DFT results

trigonal Cd3Hg3S4Te2 (P3m1, #156) by PBEsol => C44 12.08 GPa, VRH Poisson's ratio 0.371, polycrystalline longitudinal elastic wave velocity v_l 3.292 km s⁻¹, polycrystalline shear wave velocity 1.489 km s⁻¹, θ_D^el 164.8 K
tetragonal HfSn2V5 (P-4m2, #115) by PET-OMat-S (machine-learned potential) => K_0 129 GPa
cubic GaMo2Ni (F-43m, #216) by r2SCAN (remark: doubtful: a missing or small moment may come from starting with too little spin, or none) => density of states N(E) averaged over approximately E_F ± 0.2 eV 0.881 states/eV per atom, avg. Fermi velocity v_F 2.853 10⁵ m/s
monoclinic Al3Hf2N4Y (Cm, #8) by rVV10 (remark: doubtful: two programs disagree under rVV10) => ΔE_mix vs. R-3m Al2HfN2 and R-3m Y2HfN2 60.47 meV per atom
tetragonal InMgPt2 (I4/mmm, #139) by LDA (VWN) => density of states N(E) averaged over approximately E_F ± 0.2 eV 0.256 states/eV per atom, avg. Fermi velocity v_F 9.738 10⁵ m/s
triclinic CdP3SbSi2Zn (P1, #1), 8 GPa by HSE06 => longest center-to-vertex distance in the Si coordination polyhedron 2.475 Å, relative volume variation -8.336 %
triclinic At4Ca3I2 (P-1, #2) by r²SCAN+D3(BJ) => hole effective mass (harmonic mean over directions) 0.623 m_e, largest normal-mode wavenumber at the simulation cell's Brillouin-zone center 201.3 1/cm, ΔE_mix vs. P-3m1 CaAt2 and P-3m1 CaI2 0.872 meV per atom
tetragonal Al2GaInN4 (I-42m, #121), ε_biax = +1.2% in the (001) plane by PET-OMat-S (machine-learned potential) => softest optical mode frequency at q = 0 (negative if unstable) 169.0 1/cm
rhombohedral Mg5S2Se2Te (R3m, #160) by vdW-DF-C09 => electron effective mass m* 0.21 m_e
MgPb3SnS5 (R3m) by r2SCAN => a-axis lattice constant 4.080 Å, c-axis lattice parameter 50.81 Å, density ρ 6.290 g cm⁻³, average nearest-neighbor distance 2.867 Å, shortest Pb–X distance (X in the first shell) 2.953 Å, longest center-to-vertex distance in the Pb coordination polyhedron 2.991 Å
IBrCl2 (P-1), at 4 GPa by r²SCAN+D3(BJ) => calculated E_g^dir 1.465 eV
orthorhombic Pb3Rh5 (Cmmm, #65) by HISS => density of states N(E) averaged over approximately E_F ± 0.2 eV 0.394 states/eV per atom
trigonal S3TeVW (P3m1, #156) by rVV10 => density ρ 6.295 g cm⁻³, average nearest-neighbor distance 2.466 Å, a-axis lattice constant 3.305 Å, c-axis lattice parameter 12.79 Å, average distance from the W site to its 6 nearest neighbors 2.462 Å
rhombohedral Cu5Si (R32, #155) by r2SCAN => softest optical mode frequency at q = 0 (negative if unstable) 107.4 1/cm
SiC (Imm2), at 4 GPa by GFN1-xTB (tight binding) => V/N 12 A^3/atom [experiment: SiC (R3m) at ambient pressure: volume = 10.36 Å³/atom (diffraction)]
orthorhombic Al2AsIn2PSb2 (Pmm2, #25) by PBEsol (remark: doubtful: the gap is so narrow that the bands may be inverted) => hole effective mass (harmonic mean over directions) 0.082 m_e
SnInPSe (P3m1) by TASK => electron effective mass m* 0.13 m_e
orthorhombic Ni6TaV (Cmmm, #65) by PBEsol => V/N 11 A^3/atom
triclinic S2Se2TeZr (P-1, #2) by rVV10 => K_0 34 GPa
orthorhombic GeMoSi (Imm2, #44), in the TiGeSi lattice by WC => density of states N(E) averaged over approximately E_F ± 0.2 eV 0.366 states/eV per atom, avg. Fermi velocity v_F 4.648 10⁵ m/s
tetragonal AuCdNi2 (P4/mmm, #123), +1% uniaxial deformation along [100] by LDA => V/N 14 A^3/atom
cubic PtRu (Pm-3m, #221) by WC => density of states N(E) averaged over approximately E_F ± 0.2 eV 1.446 states/eV per atom, avg. Fermi velocity v_F 3.931 10⁵ m/s
rhombohedral F6SrV (R-3m, #166), +2% equibiaxial strain in (11-20), other strain components zero by PBEsol (remark: without LO-TO splitting) => highest Γ-point phonon frequency 606 1/cm
In3YSb2Se6 (Cm) by HSE06 => V/N 30 A^3/atom